Simulation summary

Task: estimate the optB88-vdW result for a (010)-oriented surface of MoNb₂HfC₄ in C2/m (film 7.9 angstroms in thickness).
Answer: WF 4.09 eV

Task: estimate the DFT (PBEsol) result for Cr₂Cu₂Ba₂Te₅S in Pm.
Answer: ΔH_f -0.70 eV atom⁻¹

Q: What does PET-OMAD-S (machine-learned potential) give for IrV₈ in I4/mmm?
A: The volume is 13.0 Å³/atom.

Q: What does DFT (r2SCAN) give for a neutral vacancy on the aluminum sublattice in AlV₃Zr₂ in R3̄m (24-atom simulation cell, with respect to the elemental phases)?
A: The formation enthalpy is 3.91 eV.

Task: estimate the hybrid DFT (HSE06) result for a neutral magnesium-on-yttrium antisite in AuYMg₂ in F4̄3m (32-atom simulation cell, with respect to the elemental phases) (remark: doubtful: it includes the strain energy of another functional's geometry).
Answer: formation enthalpy 1.23 eV

Q: What does mBEEF give for TiMoCN in P-3m1?
A: The electronic density of states near the Fermi level (within about 0.4 eV) is 0.495 states/eV per atom.

Task: estimate the PBE0 result for CoI₂O₆ in P2₁.
Answer: calculated largest spacing between adjacent energy levels near the Fermi level 4.782 eV, calculated ε(lowest unoccupied) − ε(highest occupied) 4.782 eV and largest local magnetic moment (spin contribution) 2.712 μB
Measurements on it find a band gap of 3.7 eV (powder, optical absorption edge).

Task: estimate the r²SCAN+D3(BJ) result for AgS₂ in Fmmm.
Answer: cell length a 3.706 Å, b 10.52 Å and c 12.70 Å

Q: What does mBEEF give for the (110) surface of PdCd in P4/mmm (8.5 Å film) (remark: doubtful: it includes the strain energy of another functional's geometry)?
A: The surface energy σ is 0.99 J m⁻².

Q: What does DFT (PBEsol) give for the (001) surface of Ba2NbO4 in I4/mmm (13.2 Å film)?
A: The electronic density of states near the Fermi level (within about 0.2 eV) is 0.442 states/eV per atom.

Task: estimate the DFT (LDA) result for germanium incorporated on the silicon sublattice in L21 FeCo₂Si (site fraction 1/8).
Answer: electronic density of states near the Fermi level (within about 0.4 eV) 1.265 states/eV per atom, spin polarization ratio near the Fermi energy -65.58 %, net spin magnetisation per cell 39.56 μB and largest local magnetic moment (spin contribution) 2.588 μB

Task: estimate the SevenNet-l3i5 (machine-learned potential) result for a neutral Ga vacancy (site 1 of 3) in InGa5P6 in P2 (24-atom cell, from the pure elements).
Answer: formation enthalpy 3.28 eV

Task: estimate the Stillinger-Weber (force field) result for Hg₄S₃Se in Pmn2₁.
Answer: volume 25.8 Å³/atom

Task: estimate the rev-vdW-DF2 result for silver incorporated on the copper sublattice in CuC₄NH₃I in P1̄ (site fraction 1/4).
Answer: substitution energy 0.16 eV

Q: What does DFT (PBEsol) give for ZnNi₈Co₂ in C2/m?
A: The electronic density of states near the Fermi level (within about 0.4 eV) is 1.198 states/eV per atom, the spin polarization ratio near the Fermi energy is -59.81 %, the shear modulus (VRH average) is 104.1 GPa, the Young's modulus E in the Hill approximation is 269.7 GPa, the largest local magnetic moment (spin contribution) is 1.746 μB and the VRH Poisson's ratio is 0.295.

Q: What does hybrid DFT (HSE06) give for Pt₂NbHfGe₂ in Pmn2₁?
A: The electronic density of states near the Fermi level (within about 0.4 eV) is 0.346 states/eV per atom.